Formula  Space group  Case  experiment  Method  Remark  Result
tetragonal Pd2PtSn  P4/mmm  -  -  MACE-MPA-0 (machine-learned potential)  -  atomic volume 16.7 Å^3/atom
Y2PtCuAl4  Amm2  -  -  hybrid DFT (HSE06)  doubtful: it includes the strain energy of another functional's geometry  ΔEf -0.84 eV/atom
monoclinic MgCd4ZnO6  Pm  -  -  hybrid DFT (HSE06)  -  calculated VBM–CBM gap 1.96 eV
SiSn  P-6m2  -  -  PET-OMAD-S (machine-learned potential)  -  frequency of the lowest Γ-point optical mode (negative values denote imaginary frequencies) 45.21 cm-1; direction-averaged lattice contribution to the thermal conductivity at 300 K 33.52 W/(m K); basal-plane (⊥ c) lattice thermal conductivity at T = 300 K 35.33 W/(m K); lattice thermal conductivity parallel to c (300 K) 29.91 W/(m K); isotopically pure lattice thermal conductivity κ_pure at 300 K, averaged over x, y and z 37.91 W/(m K)
CaZn2P2  P-3m1  +1.5% uniaxial strain along [11-20]  unstrained CaZn2P2 (P-3m1): volume = 19.31 Å³/atom (diffraction)  optB88-vdW  -  atomic volume 19.7 Å^3/atom
InGeSb  R-3m  -  -  PET-OMAD-S (machine-learned potential)  metallic, and in good metals electrons carry most of the heat; the lattice part leaves out scattering by electrons, so may be too high  frequency of the lowest Γ-point optical mode (negative values denote imaginary frequencies) 30.55 cm-1; direction-averaged lattice contribution to the thermal conductivity at 300 K 5.311 W/(m K); basal-plane (⊥ c) lattice thermal conductivity at T = 300 K 5.307 W/(m K); lattice thermal conductivity parallel to c (300 K) 5.319 W/(m K); isotopically pure lattice thermal conductivity κ_pure at 300 K, averaged over x, y and z 5.360 W/(m K)
orthorhombic HfTi2WN4  Pmm2  -  -  r²SCAN+rVV10  doubtful: it includes the strain energy of another functional's geometry  ΔEf -1.56 eV/atom
AuMg5  P-62m  -  -  HISS+SOC  -  calculated VBM–CBM gap 0.00 eV
rhombohedral CuSiSbS  R3m  -  -  hybrid DFT (HSE06)  -  calculated Eg (direct) 1.693 eV
orthorhombic Ba2ZnO3  Immm  -  -  DFT (PBEsol)  without LO-TO splitting  ω_max(Γ) 418 cm-1
Nb5TaIr2  P-4m2  -  -  DFT (LDA)  -  DOS within ~0.2 eV of EF 0.651 states/eV per atom
tetragonal InGaAsSb  P4mm  +0.75% (001) biaxial strain  -  hybrid DFT (HSE06)  -  calculated VBM–CBM gap 0.00 eV
tetragonal NbPt  P4/mmm  -  -  DFT (PBEsol)  -  atomic volume 15.8 Å^3/atom
rhombohedral Na2MgHgF6  R3  -  -  DFT (PBEsol)  -  VRH shear modulus G 20.68 GPa; Young's modulus E in the Hill approximation 55.67 GPa; elastic stiffness coefficient c11 95.85 GPa; elastic stiffness coefficient c12 53.40 GPa; elastic stiffness coefficient c13 45.50 GPa
tetragonal PbBe4SSe4  I-4m2  -  -  DFT (PBEsol)  -  ΔEf -0.66 eV/atom
tetragonal Cu2PtIn  I4/mmm  -  -  SCAN  -  DOS within ~0.2 eV of EF 0.333 states/eV per atom; ⟨vF⟩ 10.25 10⁵ m/s